DFT results

| crystal | symmetry | case | theory | remark | result | experiment |
|---|---|---|---|---|---|---|
| IrRh₃ intermetallic | I4/mmm | - | DFT (PBEsol) | - | V/N 14 Å^3/atom | - |
| Pb₄GeSe₅ | I4 | (110) slab, 13.4 Å film | DFT (r2SCAN) | - | computed bandgap 1.3 eV | bulk Pb4GeSe5 (alloy, Fm-3m): band gap 0.35 eV (300 K) |
| Ni₃Sb₂As₂ | P2₁/c | - | PET-OMat-S (machine-learned potential) | - | lowest Γ-point phonon frequency excluding acoustic modes (imaginary reported as negative) 63.77 1/cm | - |
| In3GaSb4 | C2 | neutral In vacancy (site 2 of 2), 24-atom cell | DFT (PBEsol) | - | density of electronic states g(E) within roughly 0.4 eV on either side of the Fermi level 0.452 states/eV per atom | - |
| barium copper gallium sulfide BaCu₂GaS₄ | I-42m | neutral carbon in an interstitial position, 32-atom cell, from the pure elements | DFT (r2SCAN) | - | defect formation enthalpy ΔHf 2.7 eV | - |
| InPO₄ (indium phosphate) | I4₁/amd | lead on the indium site, 1 in 8 | WC | - | net spin magnetic moment per cell 0.949 Bohr magnetons; maximum local spin moment 0.298 Bohr magnetons | - |
| CsKNa2Se2 | P21/m | - | DFT (PBEsol) | - | formation energy -1.1 eV/atom | - |
| RuPdGaAl intermetallic | Pmmm | neutral ruthenium-on-palladium antisite, 32-atom cell | r²SCAN+rVV10 | - | density of electronic states g(E) within roughly 0.4 eV on either side of the Fermi level 0.203 states/eV per atom | - |
| rubidium indium sulfide RbIn₅S₈ | C2/m | chlorine on the sulfur site (site 4 of 4), 1 in 16 | DFT (PBEsol) | - | substitutional energy -0.1 eV | - |
| PdSO₄ (palladium sulfate) | C2/c | arsenic on the oxygen site (site 2 of 2), 1 in 32 | WC | - | computed energy of the lowest unoccupied state relative to the highest occupied state 0.331 eV | - |
| TiTaWRu intermetallic | P4mm | hafnium on the titanium site, 1 in 8 | DFT (r2SCAN) | - | density of electronic states g(E) within roughly 0.4 eV on either side of the Fermi level 0.541 states/eV per atom | - |
| CaY2Au2CuIn3 | Amm2 | (110) surface, 5.4 Å film | DFT (PBEsol) | doubtful | density of electronic states g(E) within roughly 0.2 eV on either side of the Fermi level 0.756 states/eV per atom | - |
| LaSc₅Zn₄ intermetallic | P4/mmm | (101) slab, 13.1 Å film | DFT (r2SCAN) | - | computed bandgap 0.0 eV | - |
| palladium cobalt germanide PdCoGe | P-62m | - | PBEsol+DMFT | not the ground state | max. long-lived d moment (PM state) 0.870 Bohr magnetons; maximum instantaneous local moment of a d shell 1.578 Bohr magnetons | - |
| Ag2InSe2S | Cc | (010) surface, 6.2 Å film | DFT (r2SCAN) | - | mean NN distance 2.492 Å; slab thickness between the outermost nuclei 4.628 Å; minimum interatomic distance 2.434 Å | - |
| Pb4SnSe4Te | R-3m | (11-20) surface, 4.3 Å film | hybrid DFT (HSE06) | - | ionization energy 5.1 eV | - |
| MgZnGa6 | P4/mmm | Si substituting for Ga (next to 8 Ga, 2 Mg and 2 Zn), 1 in 24 | DFT (r2SCAN) | - | density of electronic states g(E) within roughly 0.4 eV on either side of the Fermi level 0.338 states/eV per atom | - |
| Ga₂In₆As₅Sb₃ | Pm | germanium on the antimony site (next to 1 Ga and 3 In), 1 in 6 | hybrid DFT (HSE06) | - | computed energy of the lowest unoccupied state relative to the highest occupied state 0.000 eV | - |
| Mn2Co3Si | Cmmm | (010) surface, 6.0 Å film | DFT (r2SCAN) | - | density of electronic states g(E) within roughly 0.2 eV on either side of the Fermi level 0.394 states/eV per atom; near-EF spin polarization 18.57 %; maximum local spin moment 3.735 Bohr magnetons | - |
| Zn₃BeSeS₃ | R3m | - | DFT (PBEsol) | - | bulk modulus 79 GPa | - |
| TeS2 | C2 | sheet, 1 layer | r²SCAN+D3(BJ) | - | electron band mass 0.51 m₀ | - |
| Pt4Ag | R-3m | (10-11) surface, 7.2 Å film | DFT (r2SCAN) | - | workfunction 5.5 eV | - |
| Ru₂CoNi₃ intermetallic | P3m1 | (11-20) slab, 3.9 Å film | DFT (r2SCAN) | doubtful | workfunction 4.3 eV | - |
| ZrCu₄Al₈ intermetallic | C2/m | gallium on the aluminum site (12-fold site), 1 in 16 | hybrid DFT (HSE06) | - | density of electronic states g(E) within roughly 0.4 eV on either side of the Fermi level 0.279 states/eV per atom | - |